Simulation summary

Task: estimate the PBEsol+D3 result for InAlN₂ [R3m, #160] (+1.6% biaxial strain in the (10-10) plane).
Answer: V/N 13.1 Å3/atom

Q: What does rSCAN give for cuprite dicopper oxide (at 8 GPa)?
A: The V/N is 12.1 Å3/atom.
As measured, Cu2O (Pn-3m) at ambient pressure has a volume of 12.96 Å³/atom (diffraction).

Q: What does PET-OMAD-S (machine-learned potential) give for In2Te5 [I4/m] (-3% biaxial strain in the (001) plane)?
A: The V/N is 31.6 Å3/atom.
When unstrained In2Te5 (C2/c) is measured, the volume is 35.19 Å³/atom (diffraction).

Task: estimate the vdW-DF-cx result for CoI₃ [R3̄, #148] (at 6 GPa).
Answer: V/N 25.5 Å3/atom